Simulation summary

* Mn$_2$Pt$_8$P (space group P4/mmm, no. 123): r2SCAN volume 15.1 Å³/atom
* C$_3$H$_9$N$_3$O$_3$ (space group P-1, no. 2): r2SCAN+rVV10 volume 9.0 Å³/atom [experimental value: volume = 9.51 Å³/atom (120 K, diffraction)]